| formula | space group | system | functional | remark | result | measured |
|---|---|---|---|---|---|---|
| MgZn26O27 | F-43m | - | HSE06 hybrid DFT | - | average volume per atom 12 Å³ per atom | - |
| Rb3Sc2Cl9 | R-3c | - | r2SCAN+rVV10 | - | net spin moment 0.0 Bohr magnetons per atom | - |
| Sc3SbTe2 | Cmcm | (010) facet | r2SCAN+rVV10 | - | WF 4.1 eV | - |
| Ag8In8Te7Se8S | C2 | - | HSEsol | - | computed energy gap 0.9 eV | - |
| YMn2B6 | Immm | (121) facet | r2SCAN meta-GGA | - | r²SCAN adsorption energy E_ads of molecularly adsorbed H2 -0.17 eV | - |
| ordered Cd0.75Zn0.25Te | P-43m | - | HSE06+D3 | - | net spin moment 0.0 Bohr magnetons per atom | - |
| Fe3Te3O9(TeO3) | P21/c | - | r2SCAN+U | - | average volume per atom 14 Å³ per atom | - |
| PtGe15Te8Se8 | P1 | (10-1) surface | r2SCAN meta-GGA | perhaps lowered by a distortion | γ_surf 0.2 J/m^2 | - |
| Na3GdI6 | C2 | - | an estimate of Ce³⁺'s light (r2SCAN+U ΔSCF and a learned potential's force constants, scaled to measurement) | - | estimated Ce³⁺ 5d–4f photoluminescence (PL) energy 3.12 eV | - |
| Hg4TeS3 | Pmn21 | - | r2SCAN meta-GGA | - | average volume per atom 28 Å³ per atom | - |
| KNaPrNbO5 | P4/nmm | - | HSE06 hybrid DFT | 4f levels left out | computed E_g^dir 4.81 eV | - |
| Sr2Al2O5 | Ima2 | Bi on Al's site | r2SCAN, against HSE06's band edges | - | donor transition level below the conduction band minimum 3.36 eV; energy separation between the deepest defect level and the nearest band edge 1.21 eV | - |
| CaNiAl2 | Cmcm | - | r2SCAN meta-GGA | - | ΔE_f -0.5 eV atom⁻¹ | - |
| Ti5FeSb2 | I4/mcm | - | r2SCAN meta-GGA | - | average volume per atom 17 Å³ per atom | volume 17.76 Å³/atom (diffraction) |
| zircon-type yttrium arsenate | - | - | HSE06 with spin-orbit coupling where it matters, at 300 K | - | n-type DOS effective mass m_d* at the HSE06 level 0.47 m0 | - |
| NaAcS2 | R-3m | - | r2SCAN meta-GGA | - | computed E_g^dir 3.48 eV | - |